Simulation summary

Sc<sub>3</sub>RuGa<sub>2</sub>Zn<sub>3</sub> (P-62m, #189) by DFT (r2SCAN) -> lattice constant a 6.496 Å, lattice constant c 4.255 Å, density 6.103 g/cm³, mean distance to the nearest neighbour 2.586 Å
C<sub>6</sub>H<sub>18</sub>Cl<sub>4</sub>P<sub>2</sub>Si (P2<sub>1</sub>/c, #14), under an applied pressure of 0.5 GPa by HSE06+D3 -> lattice constant a 6.451 Å, lattice constant b 8.084 Å, lattice constant c 12.97 Å, density 1.616 g/cm³, mean distance to the nearest neighbour 1.316 Å, shortest distance from H to its first shell of neighbours 1.087 Å
antifluorite Mg2Ge (Fm-3m) by DFT (r2SCAN) -> lattice constant a 6.354 Å, density 3.138 g/cm³, mean distance to the nearest neighbour 2.752 Å [experiment: a = 6.39 Å, density 3.08 g/cm³ (antifluorite)]
C4H12Br4FeAs (F-43m), at 3 GPa by HSE06+D3 -> lattice constant a 10.39 Å, density 3.022 g/cm³, mean distance to the nearest neighbour 1.402 Å, shortest distance from H to its first shell of neighbours 1.086 Å, longest distance from H to its first shell of neighbours 1.086 Å, change in volume -19.49 %
In<sub>2</sub>Al<sub>3</sub>AsP<sub>4</sub> (R3m, #160), under biaxial strain of +0.8% in the (0001) plane by hybrid DFT (HSE06) -> lattice constant a 4.045 Å, lattice constant c 49.18 Å, density 3.641 g/cm³, mean distance to the nearest neighbour 2.429 Å, shortest distance from In to its first shell of neighbours 2.513 Å, longest distance from In to its first shell of neighbours 2.560 Å
CuV2O6 (P-1) by DFT-PBEsol (remark: doubtful: the cell's symmetry or starting geometry may have kept it from a lower structure) -> lattice constant a 3.590 Å, lattice constant b 4.956 Å, lattice constant c 6.727 Å, density 3.829 g/cm³ [experiment: a = 9.168, b = 3.543, c = 6.478 Å (triclinic, crystal structure determination, on the paper's own axes)]
C<sub>5</sub>H<sub>12</sub>Cl<sub>2</sub>N<sub>4</sub>OZn (P-1, #2), under an applied pressure of 1.5 GPa by r2SCAN+D3(BJ) -> lattice constant a 7.069 Å, lattice constant b 7.830 Å, lattice constant c 8.724 Å, density 1.985 g/cm³, mean distance to the nearest neighbour 1.244 Å, shortest distance from Zn to its first shell of neighbours 1.952 Å [experiment: C5H12Cl2N4OZn (P-1): a = 7.878, b = 7.895, c = 9.16 Å (single crystal, 100 K, single-crystal X-ray diffraction, on the paper's own axes)]
ReOF4 (C2/c) by r2SCAN+rVV10 -> lattice constant a 18.23 Å, lattice constant b 5.490 Å, lattice constant c 14.29 Å, density 5.646 g/cm³, mean distance to the nearest neighbour 1.799 Å, β of the conventional cell 113.7 ° [experiment: a = 19.01, b = 5.57, c = 14.72 Å (single crystal, single-crystal diffraction, on the paper's own axes)]
CaMgPH (R-3m), -1% biaxial strain in the (0001) plane by hybrid DFT (HSE06) -> lattice constant a 4.154 Å, lattice constant c 29.37 Å, density 2.188 g/cm³, mean distance to the nearest neighbour 2.255 Å, shortest distance from P to its first shell of neighbours 2.495 Å, longest distance from P to its first shell of neighbours 2.495 Å
wurtzite indium(III) arsenide (P6<sub>3</sub>mc, #186), under uniaxial strain of +2% in the [0001] direction by DFT (r2SCAN) -> lattice constant a 4.294 Å, lattice constant c 7.225 Å, density 5.461 g/cm³, mean distance to the nearest neighbour 2.649 Å, shortest distance from As to its first shell of neighbours 2.649 Å, longest distance from As to its first shell of neighbours 2.680 Å [experiment: unstrained InAs (F-43m): density 5.66 g/cm³ (given as specific gravity); unstrained InAs (wurtzite, P63mc): a = 4.274 Å]
Cd<sub>4</sub>SSe<sub>2</sub>Te (Amm2, #38), under an applied pressure of 4 GPa by hybrid DFT (HSE06) -> lattice constant a 4.270 Å, lattice constant b 8.557 Å, lattice constant c 12.09 Å, density 5.766 g/cm³, mean distance to the nearest neighbour 2.572 Å, shortest distance from Se to its first shell of neighbours 2.581 Å
Mn<sub>5</sub>B<sub>6</sub> (Cmmm, #65), spin polarization neglected by DFT (r2SCAN) -> lattice constant a 2.942 Å, lattice constant b 20.43 Å, lattice constant c 2.810 Å, density 6.678 g/cm³, mean distance to the nearest neighbour 1.915 Å
γ-MgH2 (Pbcn) by DFT-PBEsol -> lattice constant a 4.468 Å, lattice constant b 5.386 Å, lattice constant c 4.889 Å, density 1.486 g/cm³, mean distance to the nearest neighbour 1.902 Å [experiment: a = 4.521, b = 5.438, c = 4.934 Å (295 K, powder diffraction, on the paper's own axes); MgH2 (P42/mnm): density 1.45 g/cm³]
InGeP (P6<sub>3</sub>mc, #186), under biaxial strain of -1.5% in the (11-20) plane by DFT-PBEsol -> lattice constant a 3.631 Å, lattice constant c 10.75 Å, density 5.818 g/cm³, mean distance to the nearest neighbour 2.580 Å, shortest distance from In to its first shell of neighbours 2.849 Å, longest distance from In to its first shell of neighbours 3.089 Å
Fe4Ga (I4/m) by DFT-PBEsol -> lattice constant a 5.542 Å, lattice constant c 3.793 Å, density 8.355 g/cm³, mean distance to the nearest neighbour 2.459 Å
xenon (Im-3m, #229) by HSE06+D3 -> lattice constant a 5.268 Å, density 2.982 g/cm³, mean distance to the nearest neighbour 4.562 Å, shortest distance from Xe to another atom 4.562 Å [experiment: Xe (fcc, Fm-3m): density 3.78 g/cm³]
HgSnSeTe (P6<sub>3</sub>mc, #186), under an applied pressure of 3 GPa by r2SCAN+rVV10 -> lattice constant a 4.119 Å, lattice constant c 16.28 Å, density 7.301 g/cm³, mean distance to the nearest neighbour 2.707 Å, shortest distance from Hg to its first shell of neighbours 2.610 Å, longest distance from Hg to its first shell of neighbours 2.736 Å
Mg<sub>2</sub>AgGaTe<sub>3</sub>Se (Cm, #8), ordering with Cm symmetry, 67% of pairs unlike by hybrid DFT (HSE06) -> lattice constant a 8.943 Å, lattice constant b 8.968 Å, lattice constant c 7.508 Å, density 4.681 g/cm³, mean distance to the nearest neighbour 2.584 Å
Co<sub>5</sub>CuAl<sub>4</sub> (P4/mmm, #123) by DFT (r2SCAN) -> lattice constant a 2.850 Å, lattice constant c 13.93 Å, density 6.840 g/cm³, mean distance to the nearest neighbour 2.445 Å, shortest distance from Al to its first shell of neighbours 2.444 Å, longest distance from Al to its first shell of neighbours 2.850 Å
LaAuGa6 (P4/mmm), +3% biaxial strain in the (001) plane by DFT (r2SCAN) -> lattice constant a 4.651 Å, lattice constant c 7.542 Å, density 7.675 g/cm³, mean distance to the nearest neighbour 2.678 Å, shortest distance from La to its first shell of neighbours 3.370 Å, longest distance from La to its first shell of neighbours 3.507 Å
L21 NbCo<sub>2</sub>Al, parallel spin configuration by DFT-PBEsol -> lattice constant a 5.890 Å, density 7.727 g/cm³, mean distance to the nearest neighbour 2.551 Å [experiment: NbCo2Al (L2_1 (Heusler), Fm-3m): a = 5.946 Å]
Cs<sub>5</sub>AgO<sub>2</sub>Te (P4/mmm, #123) by DFT (r2SCAN) -> lattice constant a 5.982 Å, lattice constant c 9.924 Å, density 4.357 g/cm³, mean distance to the nearest neighbour 2.778 Å
Zr<sub>3</sub>NbAl<sub>2</sub>C<sub>2</sub> (P3m1, #156), under biaxial strain of +1% in the (0001) plane by DFT (r2SCAN) -> lattice constant a 3.290 Å, lattice constant c 14.32 Å, density 5.499 g/cm³, mean distance to the nearest neighbour 2.446 Å, shortest distance from C to its first shell of neighbours 2.229 Å, longest distance from C to its first shell of neighbours 2.301 Å
potassium ferrate(V) (I4/mmm, #139) by hybrid DFT (HSE06) -> lattice constant a 6.234 Å, lattice constant c 7.371 Å, density 2.749 g/cm³, mean distance to the nearest neighbour 2.163 Å
palladium difluoride (Pa-3, #205) by DFT-PBEsol -> lattice constant a 5.270 Å, density 6.555 g/cm³, mean distance to the nearest neighbour 2.152 Å [experiment: a = 5.322 Å (cubic, distorted fluorite type, 293 K, neutron diffraction); PdF2 (phase not stated): density 5.76 g/cm³]
Sr<sub>4</sub>AuZn<sub>3</sub> (Pmm2, #25) by DFT (r2SCAN) -> lattice constant a 4.574 Å, lattice constant b 4.579 Å, lattice constant c 11.78 Å, density 5.006 g/cm³, mean distance to the nearest neighbour 2.973 Å, shortest distance from Au to its first shell of neighbours 2.688 Å
Ru3CoCu6Al2 (Cm) by DFT (r2SCAN) -> lattice constant a 13.43 Å, lattice constant b 4.034 Å, lattice constant c 6.164 Å, density 8.890 g/cm³, mean distance to the nearest neighbour 2.478 Å, β of the conventional cell 116.9 °
Sc<sub>6</sub>InGaN<sub>8</sub> (C2, #5) by DFT (r2SCAN) -> lattice constant a 10.98 Å, lattice constant b 6.380 Å, lattice constant c 5.516 Å, density 5.155 g/cm³, mean distance to the nearest neighbour 2.217 Å, β of the conventional cell 109.2 °
Hg<sub>3</sub>ZnSe<sub>4</sub> (Amm2, #38) by DFT (r2SCAN) -> lattice constant a 4.266 Å, lattice constant b 8.573 Å, lattice constant c 12.16 Å, density 7.338 g/cm³, mean distance to the nearest neighbour 2.571 Å, shortest distance from Hg to its first shell of neighbours 2.644 Å
alpha-O (C2/m), -1% uniaxial strain along [010] by HSE06+D3 (remark: doubtful: two programs disagree under rVV10) -> lattice constant a 6.090 Å, lattice constant b 3.399 Å, lattice constant c 4.311 Å, mean distance to the nearest neighbour 1.209 Å
Ba<sub>5</sub>Ga<sub>5</sub>Sn (P-6m2, #187) by DFT (r2SCAN) -> lattice constant a 6.065 Å, lattice constant c 10.82 Å, density 5.561 g/cm³, mean distance to the nearest neighbour 3.122 Å, shortest distance from Ba to its first shell of neighbours 3.502 Å, longest distance from Ba to its first shell of neighbours 4.434 Å [experiment: a = 5.995, c = 10.86 Å (diffraction)]
MgCu<sub>2</sub>SiSSe<sub>3</sub> (Cm, #8), under biaxial strain of -0.8% in the (001) plane by hybrid DFT (HSE06) -> lattice constant a 7.877 Å, lattice constant b 7.907 Å, lattice constant c 6.697 Å, density 4.386 g/cm³, mean distance to the nearest neighbour 2.279 Å, shortest distance from Cu to its first shell of neighbours 2.302 Å